Calculated properties

Zr₄In [I4/m] by DFT (r2SCAN) → lattice parameter along the a axis 7.242 Å, length of lattice vector c 4.343 Å, calculated density 6.995 g cm⁻³, avg. NN distance rNN 3.083 Å, mean bond length at the In site for 12-fold coordination 3.186 Å
CaMgAgEu [F4̄3m] by DFT (PBEsol) (remark: not the ground state) → DOS within ~0.2 eV of EF 1.359 states/eV per atom, ⟨vF⟩ 2.765 10⁵ m/s, spin polarization near the Fermi level 38.62 %, modulus of rigidity (Hill average) 14.95 GPa, isotropic Young's modulus in the Voigt–Reuss–Hill (VRH) scheme 38.88 GPa, stiffness matrix element C11 42.80 GPa
InBPSb [P21/m] by hybrid DFT (HSE06) → DOS within ~0.2 eV of EF 0.243 states/eV per atom
TiMoPtNi [Pmmm] by DFT (r2SCAN) → DOS within ~0.2 eV of EF 0.713 states/eV per atom, ⟨vF⟩ 4.008 10⁵ m/s, unscreened plasma energy averaged over polarisation directions 5.296 eV, direction-averaged ρλ 9.343 10⁻¹⁶ Ω m²
LaPd₂Al [R3̄m] by DFT (PBEsol) → DOS within ~0.2 eV of EF 0.510 states/eV per atom, ⟨vF⟩ 5.404 10⁵ m/s, modulus of rigidity (Hill average) 32.84 GPa, isotropic Young's modulus in the Voigt–Reuss–Hill (VRH) scheme 88.17 GPa, stiffness matrix element C11 157.6 GPa, stiffness matrix element C12 73.86 GPa
ZrSi4C2Ge3 [Imm2] by DFT (r2SCAN) → DOS within ~0.2 eV of EF 0.292 states/eV per atom
Pb₂ZrTaO₆ [R3m] by DFT (r2SCAN) → calculated density 9.317 g cm⁻³, avg. NN distance rNN 2.145 Å, lattice parameter along the a axis 5.817 Å, length of lattice vector c 14.28 Å, average distance from the Ta site to its 6 nearest neighbors 2.008 Å
BaAg₂SnS₄ [I222] by SevenNet-0 (machine-learned potential) → mean atomic volume 26.1 Å3/atom [observed: volume 24.78 Å³/atom (diffraction)]
ε-bismuth(III) oxide [Pccn], (100) biaxial strain, ε = +1.5% by hybrid DFT (HSE06) → calculated energy band gap 3.28 eV [observed: unstrained Bi2O3 (α, monoclinic, P21/c): band gap 2.85 eV]
Rb₂NaP [P6₃/mmc], (0001) biaxial strain, ε = -0.75% by rSCAN → calculated lowest direct bandgap 0.594 eV
LaYCu₂O₂Te₂ [P4mm] by DFT (PBEsol) → stiffness matrix element C13 55.83 GPa, stiffness matrix element C33 92.66 GPa, stiffness matrix element C44 4.98 GPa, Poisson's ratio (Voigt–Reuss–Hill average) 0.390
chalcopyrite magnesium germanium arsenide by DD-RSH-CAM → calculated energy band gap 1.52 eV
MgZrNi₂ [P4/mmm] by TPSS → mean atomic volume 15.5 Å3/atom
ZrSc₃In₂Al₂ [I4mm] by PET-MAD-S 1.6 (machine-learned potential) → modulus of rigidity (Hill average) 44.40 GPa, isotropic Young's modulus in the Voigt–Reuss–Hill (VRH) scheme 110.4 GPa, maximum zone-centre phonon frequency ω_max of the modelled cell 303.6 cm⁻¹, Zr₂InAl–Sc₂InAl mixing energy (P4/mmm endmembers as reference) 10.10 meV atom⁻¹, Poisson's ratio (Voigt–Reuss–Hill average) 0.243, longitudinal sound speed in the polycrystalline material 5.056 km s⁻¹
TaPd₆Al [P4/mmm] by PET-OMat-S (machine-learned potential) (remark: without LO-TO splitting) → ω_max(Γ) 217 cm⁻¹
GaAl4As2N3 [C2] by DFT-LDA → electron band mass 0.31 m0